Computed values

MACE-MPA-0 (machine-learned potential) gives tetragonal Ag1 B1 Hg2 Se4 [I4̄] a formation energy from the elements of -0.1 eV per atom.
hybrid DFT (HSE06) predicts that rhombohedral Mg2 S1 Te4 Zn3 [R3m] has a density of 4.533 g cm⁻³, a ⟨dNN⟩ of 2.608 Å, an a-axis length of 4.326 Å, a cell length c of 53.38 Å and a ⟨d⟩ from the Zn site to its 4 NNs of 2.633 Å.
r²SCAN+SOC predicts that hexagonal Fr1 Sc1 Te2 [P6₃/mmc] has a formation energy from the elements of -1.4 eV per atom.
DFT-PBEsol predicts that Cs2Na2OIBr [I4mm] (remark: doubtful) has a hole effective mass (harmonic mean over directions) of 1.739 mₑ.
hybrid DFT (HSE06) predicts that tetragonal Na2 S4 Sn1 Zn1 [I4̄2m] has a formation energy from the elements of -0.9 eV per atom.
DFT (r2SCAN) predicts that rhombohedral Ag3 Rb3 Sb2 [R3̄m] has a volume per atom of 34 Å³/atom.
PET-MAD-S 1.6 (machine-learned potential) predicts that tetragonal Bi1 Pb2 Sr1 [P4/mmm] (remark: without LO-TO splitting) has a highest-frequency Γ mode without LO–TO splitting of 121 cm-1.
DFT-PBEsol gives MgGeO3 [R32] a GH of 102.2 GPa, a Young's modulus (Voigt–Reuss–Hill average) of 258.6 GPa, a second-order elastic constant C11 of 319.5 GPa, a second-order elastic constant C12 of 128.9 GPa and a second-order elastic constant C13 of 100.0 GPa.
SCAN+rVV10 predicts that GeSbSe3 [R3m] has a N(E) within ~0.2 eV of EF of 0.525 states/eV per atom.
hybrid DFT (HSE06) gives tetragonal Ba1 Sn1 Sr1 [P4/nmm] a calculated band gap of 0.5 eV.
DFT-PBEsol gives tetragonal Al1 Cd1 Pt2 [P4/mmm] a N(E) within ~0.2 eV of EF of 0.293 states/eV per atom, a GH of 53.82 GPa, a Young's modulus (Voigt–Reuss–Hill average) of 146.6 GPa, a second-order elastic constant C11 of 255.1 GPa, a second-order elastic constant C12 of 120.1 GPa and a second-order elastic constant C13 of 154.9 GPa.
hybrid DFT (HSE06) gives ScAlO3 [P21/m] (+1.5% biaxial strain in the (100) plane) a calculated band gap of 6.6 eV.
optB88-vdW predicts that orthorhombic Br2 Ca1 Cl1 Cs1 [Cmmm] has a calculated band gap of 4.6 eV.
rev-vdW-DF2 predicts that monoclinic Ca1 Cd1 H6 Ru1 [Cm] (remark: doubtful) has a hole effective mass (harmonic mean over directions) of 8.493 mₑ.
DFT (r2SCAN) gives tetragonal Au1 Pt5 [P4/mmm] (pressure: 10 GPa) a ΔV/V0 of -3.617 %.
AM05 predicts that Zn2AlIn3O8 [R-3m] (remark: doubtful: it includes the strain energy of another functional's geometry) has a formation energy from the elements of -1.7 eV per atom.
DFT-PBEsol gives CrCuAl [P4/nmm] a volume per atom of 12 Å³/atom.
sX-LDA predicts that monoclinic Ba4 Cu1 Fe1 O6 [C2/m] (remark: doubtful) has a maximum local spin moment of 4.032 Bohr magnetons.
DFT-PBEsol gives orthorhombic La2 N4 W1 [Fddd] an incompressibility of 121 GPa.
DFT-PBEsol predicts that ScLaPt2Al2 [P-3m1] has a volume per atom of 20 Å³/atom.
r²SCAN+rVV10 predicts that monoclinic indium(II) selenide (InSe) [C2/m] (biaxial ε∥ = +0.75%, (100) plane) (remark: doubtful: it relaxed to a cell whose proportions differ from the given one's by over 8%) has a volume per atom of 27 Å³/atom.
PET-MAD-S 1.6 (machine-learned potential) predicts that cubic Fe1 Hf1 In1 Ir1 [F4̄3m] (biaxial ε∥ = +1.2%, (110) plane) has a volume per atom of 16 Å³/atom.
As measured, Cu2S (P43212) has a volume of 15.02 Å³/atom (diffraction). rVV10 gives monoclinic dicopper sulfide (Cu₂S) [C2/m] a volume per atom of 15 Å³/atom.
DFT (r2SCAN) gives Ni2Ge [P63/mmc] (+2% biaxial strain in the (0001) plane) a N(E) within ~0.2 eV of EF of 0.596 states/eV per atom, an E(ε) − E(0) of 12.03 meV atom⁻¹ and a mean biaxial stress (tension positive) of 8.116 GPa.
hybrid DFT (HSE06) predicts that tetragonal Ba1 O4 Pb2 Sr1 [P4/mmm] has a formation energy from the elements of -1.7 eV per atom.
DFT (r2SCAN) gives trigonal C1 Pb5 Si2 [P3m1] (remark: doubtful) a N(E) within ~0.2 eV of EF of 0.326 states/eV per atom.
DFT-PBEsol gives tetragonal Ag2 Bi1 Ga1 Se4 [I4̄] a volume per atom of 27 Å³/atom.
r²SCAN+SOC gives tetragonal C1 In1 La1 Ti2 [P4/mmm] a magnetic moment per atom of 0.3 μ_B/atom.
PET-OMat-S+D3(BJ) (machine-learned potential) gives α-platinic oxide [P6₃mc] (+2% (0001) biaxial strain, out-of-plane dimension fixed) an E(ε) − E(0) of 12.81 meV atom⁻¹ and a mean biaxial stress (tension positive) of 8.231 GPa.
DFT (r2SCAN) gives monoclinic ordered W₀.₂Mo₀.₈ [C2/m] a lowest zone-centre optic mode frequency (negative when imaginary) of 144.7 cm-1.
PBEsol+DMFT gives BaNi2Si2 [C2/m] a largest long-lived d-shell local moment in the paramagnetic state of 0.031 Bohr magnetons, a maximum instantaneous local moment of a d shell of 0.945 Bohr magnetons and a quasiparticle mass enhancement factor m*/mb of 1.116.
DFT (r2SCAN) gives tetragonal Ga1 Mg4 Sn1 [P4/mmm] a N(E) within ~0.2 eV of EF of 0.349 states/eV per atom, an unscreened plasma energy averaged over polarisation directions of 4.509 eV, an in-plane Drude plasma frequency of 4.586 eV, an unscreened plasma frequency along c of 4.350 eV, a directionally averaged resistivity–mean free path product of 18.24 10⁻¹⁶ Ω m² and a product of resistivity and electron mean free path in the ab plane of 17.91 10⁻¹⁶ Ω m².